Calculated properties

We ran TM on NbNi2Si2 in I4/mmm and found that its atomic volume is 12.7 Å³/atom. We ran r²SCAN on Co$_5$B$_2$ in Cmmm, no. 65 (remark: doubtful: it relaxed to a cell whose proportions differ from the given one's by over 8%) and found that its atomic volume is 9.2 Å³/atom. When B$_6$P$_3$BiSb$_2$ in P3m1, no. 156 is calculated with PBEsol, the atomic volume is 15.0 Å³/atom. When LaMoN$_3$ in Ama2, no. 40 is calculated with BEEF-vdW, the atomic volume is 16.5 Å³/atom. When Nb12WO33 in C2 (+1% biaxial strain in the (100) plane) is calculated with PBEsol, the atomic volume is 13.9 Å³/atom. We ran SevenNet-0 (machine-learned potential) on D019 Fe3Ge in P63/mmc and found that its atomic volume is 12.0 Å³/atom. When Fe3Ge (P63/mmc) is measured, the volume is 12.21 Å³/atom (diffraction). When Zn2GaMg in Pmma (+2% uniaxial strain along [001]) is calculated with PBEsol, the atomic volume is 16.5 Å³/atom. When anorpiment (As$_2$S$_3$) (at 2 GPa) is calculated with PET-OMAD-S+D3(BJ) (machine-learned potential), the atomic volume is 19.8 Å³/atom. Experimentally, As2S3 (P-1) at ambient pressure has a volume of 24.42 Å³/atom (diffraction). We ran PBEsol on RbSeO$_2$F in P2$_1$/m, no. 11 and found that its atomic volume is 19.7 Å³/atom. When Ru4Si3Ge in R3 is calculated with MACE-MPA-0 (machine-learned potential), the atomic volume is 13.6 Å³/atom. We ran PBEsol on Li$_2$NaTa$_3$O$_9$ in P$\bar{3}$m1, no. 164 and found that its atomic volume is 12.3 Å³/atom. We ran PBEsol on Au$_2$Ag$_6$Bi in Immm, no. 71 and found that its atomic volume is 18.1 Å³/atom. We ran PET-OMat-S+D3(BJ) (machine-learned potential) on RhTeBr in C2/m, no. 12 and found that its atomic volume is 23.8 Å³/atom. When ordered Ga$_{0.5}$In$_{0.5}$N in P$\bar{3}$m1, no. 164 is calculated with rev-vdW-DF2, the atomic volume is 13.3 Å³/atom. We ran PBEsol on GdMnTiSn$_2$ in I$\bar{4}$m2, no. 119 (remark: not the ground state; doubtful) and found that its atomic volume is 21.2 Å³/atom. We ran vdW-DF2 on CsNaCd$_2$P$_2$ in P4mm, no. 99 and found that its atomic volume is 30.6 Å³/atom. When TlCoCrO$_6$ in P312, no. 149 is calculated with r²SCAN, the atomic volume is 10.8 Å³/atom. We ran HSE06 on HfTiNb2Si4 in Pmmm and found that its atomic volume is 15.8 Å³/atom. When Ta$_5$Cr$_2$ in R$\bar{3}$m, no. 166 (+1.5% biaxial strain in the (0001) plane) is calculated with PBEsol, the atomic volume is 16.1 Å³/atom. We ran PBEsol on beta-NbPt$_3$ (at 10 GPa) and found that its atomic volume is 14.9 Å³/atom. Experiment gives NbPt3 (P21/m) at ambient pressure a volume of 15.35 Å³/atom (diffraction). When YCrPd$_6$ in P4/mmm, no. 123 is calculated with LDA (remark: not the ground state), the atomic volume is 14.9 Å³/atom. When RuNi$_5$ in Amm2, no. 38 is calculated with PBEsol, the atomic volume is 11.0 Å³/atom. When CaLa5S8 in I-4 is calculated with TM, the atomic volume is 23.2 Å³/atom. When KAgGe$_2$H$_6$ in Pm, no. 6 is calculated with PBEsol, the atomic volume is 17.1 Å³/atom. When ordered Sn$_{0.5}$Ge$_{0.4375}$Si$_{0.0625}$ in P3m1, no. 156 (+0.5% biaxial strain in the (11-20) plane) is calculated with r²SCAN, the atomic volume is 28.9 Å³/atom. We ran MACE-MPA-0 (machine-learned potential) on Au2Ga2S3Te in C2 and found that its atomic volume is 24.5 Å³/atom. When Ti$_2$Ir$_5$Mn in Amm2, no. 38 is calculated with r²SCAN, the atomic volume is 14.4 Å³/atom. When NbRu$_8$ in I4/mmm, no. 139 is calculated with PBEsol, the atomic volume is 13.8 Å³/atom. We ran r²SCAN on Mn$_2$Li$_5$Ga in Pbam, no. 55 and found that its atomic volume is 16.6 Å³/atom. We ran LDA on AsH$_3$ in Ama2, no. 40 (remark: doubtful: it relaxed to a cell whose proportions differ from the given one's by over 8%) and found that its atomic volume is 12.6 Å³/atom. When CeN in Fm$\bar{3}$m, no. 225 (+0.5% biaxial strain in the (111) plane) is calculated with MACE-MPA-0 (machine-learned potential), the atomic volume is 16.2 Å³/atom. Experiment gives unstrained CeN (Fm-3m) a volume of 15.73 Å³/atom (diffraction). When Zn3CdSe4 in Cm is calculated with r²SCAN, the atomic volume is 24.2 Å³/atom.